DFT results

Formula & Symmetry & Case & lab value & Functional & Average volume per atom [Å³/atom] \\
\hline
WSe2 & P-6m2 & P = 8 GPa & WSe2 (P63/mmc) at ambient pressure: volume = 20.15 Å³/atom (diffraction) & r2SCAN+rVV10 & 19.9 \\
WAlO4 & C2/m & (100) in-plane biaxial strain of +2% & unstrained WAlO4 (C2/m): volume = 9.78 Å³/atom (diffraction) & DFT-r2SCAN & 10.1 \\